DFT results

Pb₄ZnS₃Se₂ [I4mm], with the lattice vectors of Pb₄CdS₃Se₂ by DFT-HSE06 → computed minimum vertical band gap 1.545 eV
CdAl₂O₄ [Imma] by DSH → computed minimum vertical band gap 5.390 eV
In₂Ga₄Te₅Se [Cm], biaxially strained by +1.5% in the (010) plane by OFR2 → computed minimum vertical band gap 1.056 eV
SrWO₄ [I4₁/amd] by evGW0@PBEsol → computed minimum vertical band gap 7.445 eV
Sr₂MoCdO₆ [Fm3̄m], with the lattice vectors of Sr₂UCdO₆ by DFT-HSE06 → computed minimum vertical band gap 3.602 eV
ordered Ga₀.₂₅Al₀.₇₅P [Pmm2], biaxially strained by +0.75% in the (100) plane by DFT-HSE06 → computed minimum vertical band gap 2.271 eV
GeSb₂S₄ [R3m] by rev-vdW-DF2 → computed minimum vertical band gap 0.201 eV
Xe [Fm3̄m], at p = 4 GPa by HSE06+D3 → computed minimum vertical band gap 7.696 eV, hole effective mass m_h* harmonically averaged over directions 0.808 m_0, shear modulus (VRH average) 8.03 GPa, Hill-averaged Young's modulus 21.25 GPa, stiffness matrix element C11 25.61 GPa, stiffness matrix element C12 17.25 GPa; vs measured: Xe (solid, Fm-3m) at ambient pressure: band gap = 9.3 eV (55 K)
Al₄BSb₅ [I4̄m2] by DFT-HSE06 → computed minimum vertical band gap 0.800 eV, hole effective mass m_h* harmonically averaged over directions 0.196 m_0
Ba₃SrTa₂O₉ [P3̄m1] by TPSS → computed minimum vertical band gap 3.698 eV
Rb₆H₄ClF [C2/m] by optB88-vdW → computed minimum vertical band gap 3.232 eV
AgPbSeF [P4/nmm] by DFT-PBEsol → computed minimum vertical band gap 1.506 eV
Al₄InP₂Sb₃ [Imm2], +1.5% uniaxial strain parallel to [001] by revPBE0 → computed minimum vertical band gap 2.164 eV
BeCdHgSe₃ [P3m1], biaxially strained by -1% in the (0001) plane by DFT-r2SCAN → computed minimum vertical band gap 0.657 eV
CSe2 [P42/mnm] by HSE06+D3 (remark: doubtful: it relaxed to a cell whose proportions differ from the given one's by over 8%) → computed minimum vertical band gap 3.262 eV, hole effective mass m_h* harmonically averaged over directions 0.937 m_0
LiNGeO [R3̄] by PBE0 → computed minimum vertical band gap 3.664 eV
InGaAl₃Sb₅ [R3m], (0001) biaxial strain, ε_∥ = +3%, ε_⊥ = 0 by DFT-HSE06 → computed minimum vertical band gap 0.534 eV
Rb2AuBi [Cmcm] by DFT-HSE06 → computed minimum vertical band gap 1.489 eV
SrHfO3 [Cmcm], +1% uniaxial strain along [100] by DFT-r2SCAN → computed minimum vertical band gap 3.903 eV; vs measured: SrHfO3 (Pnma): band gap = 6.1 eV (film, spectroscopic ellipsometry)
Be₂Zn₂STe₃ [Pmm2], at p = 0.5 GPa by DFT-HSE06 → computed minimum vertical band gap 2.366 eV, optical transition energy (median) 6.181 eV
Sc3In2N5 [Immm], -1.5% biaxial strain in the (100) plane by HSEsol → computed minimum vertical band gap 2.235 eV
chalcopyrite CdGeAs₂ [I4̄2d], biaxially strained by -2.4% in the (100) plane by DFT-HSE06 → computed minimum vertical band gap 0.550 eV; vs measured: unstrained CdGeAs2 (I-42d): band gap = 0.53 eV (0 K)
C₂₆H₁₈Se₂ [P1̄] by rVV10 (remark: doubtful: the cell isn't fully relaxed) → computed minimum vertical band gap 1.863 eV
H₈TiP₂F₆ [P3̄m1] by rev-vdW-DF2 → computed minimum vertical band gap 4.823 eV